DFT results

- orthorhombic Au2BiSn (100) surface (space group Pmmn), 8.8 Å thick layer: PET-OMAD-S (machine-learned potential) surface energy γ 0.69 J/m2
- trigonal AlInPSb (space group P3m1), P_Sb[0], 36-atom simulation cell: hybrid DFT (HSE06) electronic density of states near the Fermi level (within about 0.4 eV) 0.024 states/eV per atom
- TiSe (space group P-6m2), (11-20) surface, 10.1 Å film: DFT-PBEsol electronic density of states near the Fermi level (within about 0.2 eV) 0.730 states/eV per atom
- tetragonal Cu2RhTi (space group I4/mmm): DFT-PBEsol minimum optical phonon frequency ω_min at the Γ point (imaginary modes negative) 163.2 cm^-1
- BiGaO3 (space group Pcca), (001) surface, 19.8 Å film: hybrid DFT (HSE06) valence band maximum below the vacuum level 5.42 eV
- tetragonal Ga2LaPdRh (space group I-4m2): DFT-PBEsol electronic density of states near the Fermi level (within about 0.4 eV) 0.605 states/eV per atom
- monoclinic BaO4Ru (space group P21/c), N_O (site 4 of 4), 1-in-16 replacement: SevenNet-l3i5+D3(BJ) (machine-learned potential) substitution energy E_sub 2.55 eV
- 3R-silver indium oxide, Sb_In, 25% Sb doping: hybrid DFT (HSE06) theoretical widest band gap in the vicinity of the Fermi level 1.646 eV, theoretical energy of the lowest unoccupied state relative to the highest occupied state 1.646 eV; vs measured: undoped AgInO2 (3-layer polytype, R-3m): band gap = 2.05 eV (powder, diffuse reflectance)
- SnSr2, film with its surfaces parallel to the (001) planes, thickness ≈ 10 Å, Ca substituted for the outermost Sr: HISS CBM depth below vacuum 2.37 eV
- MgAgAs-type AuErSn: SOGGA electronic density of states near the Fermi level (within about 0.4 eV) 1.885 states/eV per atom, spin polarisation near the Fermi level -82.45 %, maximum spin magnetic moment on a single atom 2.585 Bohr magnetons
- trigonal Al3Ga3N5Sb (space group P3m1), O_N (site 1 of 5), 20% O doping: MS-PBEl electronic density of states near the Fermi level (within about 0.4 eV) 0.097 states/eV per atom
- W2B (space group I4/mcm), O substituting for B, 25% O: BEEF-vdW electronic density of states near the Fermi level (within about 0.4 eV) 0.519 states/eV per atom
- MnPt2Zr, film with its surfaces parallel to the (100) planes, thickness ≈ 8 Å, Ti substituted for the outermost Mn: hybrid DFT (HSE06) total magnetic moment per atom 0.59 μB/atom
- orthorhombic Cu3InO2 (110) surface (space group Cmce), 9.2 Å thick layer: SevenNet-l3i5 (machine-learned potential) surface energy γ 0.50 J/m2
- monoclinic Hf4NO (space group P21/c): SevenNet-0 (machine-learned potential) K0 148 GPa
- triclinic In6MgZr5 (space group P-1), In_i[0], 24-atom simulation cell: DFT (LDA) electronic density of states near the Fermi level (within about 0.4 eV) 0.577 states/eV per atom